Calculated properties

HSEsol predicts that tetragonal V2NbIr3 in P4/mmm, #123 has a frequency of the lowest Γ-point optical mode (negative values denote imaginary frequencies) of 73.78 1/cm.

MN12-SX gives cubic TaMo2 in Fd-3m, #227 a calculated bandgap of 0.00 eV.

GGA-PBEsol predicts that Al6GaP4As3 in R3m (-0.8% biaxial strain in the (0001) plane) has a mean atomic volume of 21.2 Å³/atom.

r²SCAN gives orthorhombic LaFeAl4 in Pmma, #51 a near-Fermi-level density of states (DOS, window half-width ≈ 0.4 eV) of 0.561 states/eV per atom.

r²SCAN gives MgTi2C in R-3m (+5.4% shear strain between [11-20] and [0001]) a near-Fermi-level density of states (DOS, window half-width ≈ 0.2 eV) of 0.435 states/eV per atom, an average Fermi velocity of 3.345 10⁵ m/s, a strain energy Es of 2.065 meV per atom and a σ_shear of 1.273 GPa.

PET-MAD-S 1.6 (machine-learned potential) gives γ''-NbNi3 in I4/mmm (+0.75% biaxial strain in the (001) plane) a mean atomic volume of 12.1 Å³/atom. Experimentally, unstrained NbNi3 (I4/mmm) has a volume of 12.14 Å³/atom (diffraction).

r²SCAN gives orthorhombic CdZnO2 in Pmmn, #59 (keeping the MgZnO2 lattice) a calculated lowest direct band-gap energy E_dir of 1.171 eV.

WC gives cubic Mn6PtPd in Fm-3m, #225 a magnetic moment of 0.37 μB/atom.

TM gives tetragonal LaCoIn5 in P4/mmm, #123 (+0.75% shear, axes [100] and [001]) a near-Fermi-level density of states (DOS, window half-width ≈ 0.2 eV) of 0.397 states/eV per atom.

r2SCAN+D3(BJ) predicts that C16H10HgN4O2 in P-1 (at 4 GPa) has a calculated bandgap of 1.63 eV.

r²SCAN predicts that orthorhombic MgAg2TeSe4 in Imma, #74 (Imma configuration, 46% heteroatomic pairs) has a lattice parameter a of 7.919 Å, a b lattice parameter of 8.024 Å, a length of lattice vector c of 11.27 Å, a ρ of 6.339 g/cm^3 and an average nearest-neighbor distance ⟨dNN⟩ of 2.783 Å.

GGA-PBEsol gives AuAg2Bi4 in C2/m a bulk elastic modulus of 72 GPa.

MS1 predicts that monoclinic Ir3Rh3Pt2Al8 in C2/m, #12 has a near-Fermi-level density of states (DOS, window half-width ≈ 0.4 eV) of 0.263 states/eV per atom.

PBEsol+U gives cubic VGaF3 in Pm-3m, #221 (+2% biaxial strain parallel to (001), zero out-of-plane strain) a magnetic moment of 0.00 μB/atom.

r²SCAN gives monoclinic C7H6N2O8 in C2, #5 a calculated lowest direct band-gap energy E_dir of 2.693 eV.

MACE-MPA-0 (machine-learned potential) predicts that trigonal Ca4TaNbO9 in P3c1, #158 has a Voigt–Reuss–Hill shear modulus of 47.76 GPa, a Young's modulus (Voigt–Reuss–Hill average) of 125.1 GPa, a C11 of 198.0 GPa, a C12 of 97.62 GPa, a C13 of 57.76 GPa and a C33 of 173.0 GPa.

RPA@r2SCAN predicts that rhombohedral phosphorus trioxide in R3m, #160 has a ΔEf of -1.60 eV/atom. In the lab, P2O3 (P21/m) shows a formation enthalpy of -1.701 eV/atom (298 K).

HSE06 gives monoclinic Pb2Cd2SSe3 in Cm, #8 (external pressure of 1.5 GPa) a mean atomic volume of 24.8 Å³/atom.

LDA gives tetragonal NbRu3 in I4/mmm, #139 a mean atomic volume of 14.1 Å³/atom.

BEEF-vdW predicts that monoclinic Ga3BN2Sb2 in Pm, #6 has a calculated bandgap of 0.00 eV.

GGA-PBEsol predicts that monoclinic barium antimonate in C2/c, #15 (remark: doubtful: it relaxed to a cell whose proportions differ from the given one's by over 8%) has a mean atomic volume of 15.4 Å³/atom. In experiments on BaSb2O6 (P-31m), the volume is 15.59 Å³/atom (294 K, diffraction).

r²SCAN gives NiAs-type PtSn in P63/mmc (+0.75% biaxial strain in the (11-20) plane) a lattice parameter a of 4.156 Å, a length of lattice vector c of 5.523 Å, a ρ of 12.72 g/cm^3, an average nearest-neighbor distance ⟨dNN⟩ of 2.759 Å, a minimum distance from Sn to its nearest neighbors of 2.759 Å and a largest Sn–ligand distance in the first coordination shell of 2.761 Å. When unstrained PtSn (NiAs type (B8), P63/mmc) is measured, a = 4.11, c = 5.44 Å. When unstrained PtSn (niggliite, nickeline group, P63/mmc) is measured, the density is 13.18 g/cm³.

MS2 predicts that ZrWMn4 in F-43m has a mean atomic volume of 12.8 Å³/atom.

rVV10 gives monoclinic NbWSe4 in Pm, #6 a ΔEf of -0.62 eV/atom.